{"compound": "wurtzite gallium arsenide", "method": "LDA", "volume [Å³/atom]": 22.3, "experimental value": "GaAs (F-43m): volume = 22.59 Å³/atom (diffraction)"}
{"compound": "tetragonal HfNbN2", "space_group": "P4/mmm, tetragonal", "method": "PBEsol", "volume [Å³/atom]": 10.9}
{"compound": "Ga5P3As2", "space_group": "I-4m2", "method": "PBE", "volume [Å³/atom]": 22.0}
{"compound": "hexagonal ScB3N4", "space_group": "P-6m2, hexagonal", "method": "PBE+D3(BJ)", "volume [Å³/atom]": 10.9}